Simulation summary

tetragonal YAg2 (I4/mmm) by HSEsol -> formation energy -0.35 eV per atom; vs experiment: formation enthalpy = -79.8 kJ/mol (high-temperature direct synthesis calorimetry)
B33 HfPt by r²SCAN+D4 -> formation energy -1.20 eV per atom; vs experiment: formation enthalpy = -226 kJ/mol (experimental value quoted from Gachon et al.)
CsCl-type ScAg by MS2 -> formation energy -0.29 eV per atom; vs experiment: formation enthalpy = -52.5 kJ/mol, or -0.272 eV/atom
orthorhombic PrPt (Pnma) by r²SCAN+D4 -> formation energy -1.19 eV per atom; vs experiment: PrPt (Cmcm): formation enthalpy = -206.9 kJ/mol (298 K, high temperature calorimetry)